Simulation summary

DFT (PBEsol) predicts that MoOs₃ in Pmmn has a D(E) averaged from about 0.2 eV below to about 0.2 eV above EF of 0.769 states/eV per atom, a polycrystalline shear modulus in the Voigt-Reuss-Hill approximation of 233.5 GPa, a Hill Young's modulus EH of 583.8 GPa, a VRH Poisson's ratio of 0.250, a longitudinal wave speed cL in a polycrystal of 5.998 km/s and a S-wave velocity of the polycrystalline material of 3.464 km/s. r2SCAN+SOC gives LaMn2In2B in P4/mmm a net magnetization of 0.92 μ_B/atom. MN15-L predicts that K2CdSiS4 in I-42m has a CBM effective mass of 0.33 mₑ. optPBE-vdW gives Na₂ScTiO₄ in P2/m (remark: doubtful) a D(E) averaged from about 0.2 eV below to about 0.2 eV above EF of 0.374 states/eV per atom. optB88-vdW gives AuSn4Sb in R-3m a D(E) averaged from about 0.2 eV below to about 0.2 eV above EF of 0.431 states/eV per atom. DFT (LDA) gives CoPt₅Si₃ in I4̄m2 (remark: doubtful: it includes the strain energy of another functional's geometry) a formation enthalpy of -0.68 eV/atom. rev-vdW-DF2 predicts that WTe₂ (tungsten(IV) telluride) in P6̄m2 (ε_biax = -0.5% in the (0001) plane) has an E_strain of 0.629 meV/atom and a half-trace of the in-plane stress tensor (compression negative) of -0.745 GPa. r2SCANh gives Mg2CdZnS4 in P3m1 (P3m1 order with 40% unlike pairs) a calculated band gap of 3.12 eV. MGGAC predicts that Rh₂Ag in P3̄m1 has a D(E) averaged from about 0.2 eV below to about 0.2 eV above EF of 1.093 states/eV per atom and a Fermi-surface average of vF of 3.818 10⁵ m/s. EV93 predicts that C₁₆H₆S₆ in C2/c has a calculated direct band gap of 1.776 eV. DFT (PBEsol) predicts that LaSb (lanthanum monoantimonide) in F4̄3m has a cell volume per atom of 46.3 Å^3/atom. Experimentally, LaSb (Fm-3m) has a volume of 34.35 Å³/atom (diffraction). WC gives Sc₂MnZn in Cmmm (moments aligned in the same direction) a D(E) averaged from about 0.4 eV below to about 0.4 eV above EF of 1.100 states/eV per atom, a DOS spin polarization near EF of -44.76 % and a highest spin magnetic moment among all atomic sites of 2.024 Bohr magnetons. PET-OMAD-S+D3(BJ) (machine-learned potential) gives Ca₅Se₄Te in I4/m a cell volume per atom of 25.2 Å^3/atom. optPBE-vdW gives In₆TeSe₂S₃ in P3m1 (-3% uniaxial deformation along [112̄0]) an E_strain of 4.732 meV/atom and a uniaxial stress σ (positive in tension) of -1.636 GPa. AM05 gives Sr4N2FCl in R-3m (remark: doubtful: it includes the strain energy of another functional's geometry) a formation enthalpy of -1.92 eV/atom. hybrid DFT (HSE06) gives Ti₄MoIr₃ in I4/mmm (at the lattice parameters of Hf₄MoIr₃) a K0 of 103 GPa. r2SCAN+rVV10 predicts that Sr₃CaO₄ in Pm3̄m has a calculated band gap of 3.74 eV. PBEsol+DMFT gives MnFe₄Pt₃ in Pm (ε_biax = -2% in the (001) plane) a maximum long-time d-shell magnetic moment in the paramagnetic phase of 2.280 Bohr magnetons and a largest equal-time local magnetic moment of any d shell of 2.730 Bohr magnetons. rev-vdW-DF2 predicts that TiFeIr₆ in P6̄m2 (remark: not the ground state) has a net magnetization of 0.26 μ_B/atom. hybrid DFT (HSE06) predicts that ZrAu₃ in Pmmn (ε_biax = -3% in the (010) plane) has a D(E) averaged from about 0.2 eV below to about 0.2 eV above EF of 0.383 states/eV per atom, an E_strain of 19.06 meV/atom and a half-trace of the in-plane stress tensor (compression negative) of -5.183 GPa. rev-vdW-DF2 predicts that Pb₂CdBr₆ in P3̄1m (-1.5% uniaxial deformation along [112̄0]) has an E_strain of 0.642 meV/atom and a uniaxial stress σ (positive in tension) of -0.361 GPa. MACE-MPA-0 (machine-learned potential) gives FeCo₂Ni₂ in R3m (ε_biax = -0.75% in the (0001) plane) a cell volume per atom of 11.0 Å^3/atom. DFT (r2SCAN) predicts that Pd2CuSn4 in C2/m has a mass density of 8.537 g/cc, an average nearest-neighbor distance of 2.688 Å, a lattice parameter a of 12.93 Å, a b-axis lattice constant of 3.940 Å, a c-axis length of 6.650 Å and an angle β between the conventional lattice vectors a and c of 120.4 °. hybrid DFT (HSE06) gives Ag₃AsS₄ (silver tetrathioarsenate) in Pmn2₁ (under +4.5% shear between [100] and [010]) an average nearest-neighbor distance of 2.319 Å, a shortest As–neighbor distance in the first coordination shell of 2.175 Å and a maximum first-shell As–neighbour separation r_max of 2.192 Å.